Compound & Space group & Case & experiment & Method & Remark & Ionization potential [eV] \\
\hline
orthorhombic In3NAs2 & Imm2 & (100) facet, 4.0 Å thick layer & - & DFT-PBE & - & 5.22 \\
rhombohedral ordered CdS0.5Se0.5 & R-3m & (11-20) facet, 7.9 Å thick layer & - & DFT-PBE & - & 5.19 \\
HfSn3S8 & - & 2D form & - & DFT-r2SCAN & - & 7.08 \\
rhombohedral BiSbSe3 & R3m & 2D form, 1 ML & - & DFT (LDA) & - & 5.86 \\
orthorhombic CrSBr & Pmmn & 2D form, 2 monolayers & - & DFT (LDA) & - & 5.90 \\
LiF & Fm-3m & (001) surface, 5.9 Å film & LiF (Fm-3m): ionisation energy = 12 eV (approximate value, top of F 2p valence band) & PBE+D3(BJ) & - & 7.78 \\
mohite (Cu2SnS3) & - & (010) facet, 17.1 Å thick layer & Cu2SnS3 (Cc): ionisation energy = 5.18 eV (powder, photoemission yield spectroscopy) & DFT-HSE06 & - & 5.63 \\
cubic AlN & F-43m & (110) facet, 4.6 Å thick layer & AlN (P63mc): ionisation energy = 9.5 eV (air-exposed epitaxial film, unchanged after sputter and anneal, synchrotron ARUPS) & PBE+D3(BJ) & - & 5.02 \\
ilmenite NiTiO3 & R-3 & (0001) surface, 13.8 Å film & - & PBEsol+U & - & 7.74 \\
trigonal Cd3SSe2 & P-3m1 & (11-20) facet, 3.9 Å thick layer & - & DFT-PBEsol & - & 5.24 \\
rhombohedral BiSbSeTe2 & R3m & 2D form, 3 monolayers & - & HSE06@PBE & doubtful & 5.00 \\
ScInAl2N4 & P3m1 & (11-20) surface, 5.0 Å film & - & DFT (LDA) & - & 5.04 \\
BeSiP2 & - & (11-20) film, about 11 Å thick (on the ordered crystal's own axes) & - & PBEsol+D3 & - & 5.17 \\
orthorhombic ordered Ga0.8Al0.2P & Imm2 & (100) facet, 3.9 Å thick layer & - & DFT-PBE & - & 5.69 \\
β-GaSe & P63/mmc & sheet, 4 layers & GaSe (P-6m2): ionisation energy = 5.4 eV (ultraviolet photoemission in ultrahigh vacuum) & PBEsol+D3(BJ) & - & 5.17 \\
baddeleyite-type TaNO & - & (001) facet, 7.7 Å thick layer & - & DFT-PBEsol & - & 6.89 \\